{"compound": "Mg₂Cd", "space_group": "No. 63", "system": "under uniaxial strain of +2.4% in the [010] direction", "method": "DFT-LDA", "volume [Å³/atom]": 20}
{"compound": "KBe₂BO₃F₂", "space_group": "No. 155", "system": "R32 phase prior to relaxation", "lab value": "density 2.41 g/cm³ (single crystal), a = 4.427, c = 18.744 Å", "method": "GGA-PBEsol", "D_calc [g/cm³]": 2.397, "mean nearest-neighbor separation [Å]": 1.598, "cell parameter a [Å]": 4.432, "c-axis lattice parameter [Å]": 18.80, "shortest interatomic distance involving Be [Å]": 1.532}
{"compound": "Li₇SbO₆", "space_group": "No. 146", "lab value": "volume 9.05 Å³/atom (diffraction)", "method": "GGA-PBEsol", "volume [Å³/atom]": 9}
{"compound": "BaNi₂GeIn", "space_group": "No. 107", "method": "GGA-PBE", "volume [Å³/atom]": 22}
{"compound": "manganese(II) chloride (MnCl₂)", "space_group": "No. 12", "method": "HSE06 hybrid DFT", "calculated Eg [eV]": 4.9}
{"compound": "ordered Mg₀.₅Zn₀.₅Se", "space_group": "No. 8", "system": "under uniaxial strain of -2.4% in the [001] direction", "method": "HSE06@PBE", "calculated Eg [eV]": 2.8}
{"compound": "gold dioxide (AuO₂)", "space_group": "No. 136", "method": "DFT-LDA", "remark": "doubtful: it includes the strain energy of another functional's geometry", "relative energy vs. the Cmcm polymorph [meV atom⁻¹]": -149.0}
{"compound": "Hf₂TiVO₈", "space_group": "No. 8", "method": "PW91", "volume [Å³/atom]": 13}